Calculated properties

Formula, Symmetry, Case, Functional, Remark, top zone-centre optical mode [cm-1], measured
trigonal copper scandium aluminum oxide (Cu2ScAlO4), #164, -, DFT (PBEsol), without LO-TO splitting, 761, -
TiSSe, -, "atomically thin sheet, on the lattice of HfSSe", DFT (PBE), without LO-TO splitting, 298, -
2H delafossite silver indium oxide, -, -3% biaxial strain in the (0001) plane, DFT (PBE), without LO-TO splitting, 618, "unstrained AgInO2 (3-layer polytype, R-3m): highest zone-centre phonon = 614 cm⁻¹ (powder, Raman)"
rhombohedral ordered In0.5Ga0.5AlO3, #146, -, MACE-MPA-0+D3(BJ) (machine-learned potential), without LO-TO splitting, 686, -
tetragonal ordered Cd0.5Zn0.5Te, #115, -, DFT (r2SCAN), without LO-TO splitting, 169, -
monoclinic W3Co3SnGeSi2, #6, -, PET-OMat-S (machine-learned potential), without LO-TO splitting, 498, -
zincblende boron monophosphide, #216, "+2.25% biaxial strain in the (001) plane, other dimensions held", DFT (PBE), without LO-TO splitting, 767, "unstrained BP (zinc blende, F-43m): highest zone-centre phonon = 794 cm⁻¹ (300 K, Raman scattering)"
tetragonal strontium zinc osmium oxide (SrZnOsO4), #107, -, MACE-MPA-0 (machine-learned potential), without LO-TO splitting, 820, -
orthorhombic nickel monosilicide (NiSi), #59, +2.4% uniaxial strain along [010], DFT (PBEsol), without LO-TO splitting, 412, "NiSi (Pnma): highest zone-centre phonon = 398 cm⁻¹ (film, Raman scattering at room temperature)"
Al2NP, R3m, -, PET-OMat-S (machine-learned potential), without LO-TO splitting, 633, -
trigonal ordered WSe1.75Te0.25, #156, "-3.6% biaxial strain in the (0001) plane, other dimensions held", PET-MAD-S 1.6+D3(BJ) (machine-learned potential), without LO-TO splitting, 319, -
TiSnS4, Pc, -, SevenNet-l3i5 (machine-learned potential), without LO-TO splitting, 322, -
tetragonal WPt intermetallic, #123, "-4.5% uniaxial strain along [110], other dimensions held", EAM (force field), without LO-TO splitting, 163, -
tetragonal zirconium orthogermanate (ZrGeO4), #115, -, MACE-MPA-0+D3(BJ) (machine-learned potential), without LO-TO splitting, 683, "ZrGeO4 (I41/a): highest zone-centre phonon = 802 cm⁻¹ (powder, Raman spectroscopy)"
orthorhombic zirconium tantalum silicide (ZrTa3Si4), #25, -, PET-OMAD-S (machine-learned potential), without LO-TO splitting, 417, -
tetragonal HfZr2SiO8, #115, -, DFT (PBE), without LO-TO splitting, 711, -
cubic lanthanum platinum bismuthide (LaPtBi), #216, on the lattice of LuPtBi, DFT (PBE), without LO-TO splitting, 164, -
molybdenum(IV) selenide (MoSe2), -, atomically thin sheet, GFN1-xTB (tight binding), without LO-TO splitting, 302, -
trigonal ordered In0.5Ga0.5P0.5As0.5, #156, -, GFN1-xTB (tight binding), without LO-TO splitting, 320, -
rhombohedral ordered Mg0.5Cd0.5S, #160, -, RPBE, without LO-TO splitting, 315, -
tetragonal lanthanum lithium titanium oxide (LaLiTi2O6), #123, -, DFT (PBE), without LO-TO splitting, 771, -
ScPb2TaSe6, Fm-3m, -, MACE-MPA-0 (machine-learned potential), without LO-TO splitting, 261, -
orthorhombic ordered AlP0.5As0.25Sb0.25, #25, -, GFN1-xTB (tight binding), without LO-TO splitting, 409, -
tetragonal stannic sulfide (SnS2), #122, -, DFT (PBEsol), without LO-TO splitting, 348, "SnS2 (P-3m1): highest zone-centre phonon = 339 cm⁻¹ (single crystal, room-temperature far-infrared reflectivity)"
galena (lead monosulfide), -, -1.5% biaxial strain in the (001) plane, optB86b-vdW, without LO-TO splitting, 99, unstrained PbS (Fm-3m): highest zone-centre phonon = 65 cm⁻¹ (at 300 K)
orthorhombic Ge3Hf3N8, #44, -, PET-MAD-S 1.6 (machine-learned potential), without LO-TO splitting, 888, -
orthorhombic ordered Sc0.75Al0.25N, #47, "+1.5% biaxial strain in the (100) plane, other dimensions held", MACE-MPA-0 (machine-learned potential), without LO-TO splitting, 626, -
rhombohedral Nb2CSi, #166, -, SevenNet-0 (machine-learned potential), without LO-TO splitting, 570, -
NbFeSb, F-43m, -, DFT (PBE), without LO-TO splitting, 256, -
rhombohedral MgCu4S4Se, #160, -, PET-OMat-S (machine-learned potential), without LO-TO splitting, 367, -
trigonal ordered Ta0.375Nb0.625C, #156, -, PET-OMat-S (machine-learned potential), without LO-TO splitting, 658, -
hexagonal Sc2AlBi3 intermetallic, #187, -, PET-OMat-S (machine-learned potential), doubtful: it relaxed to a cell whose proportions differ from the given one's by over 8%; without LO-TO splitting, 217, -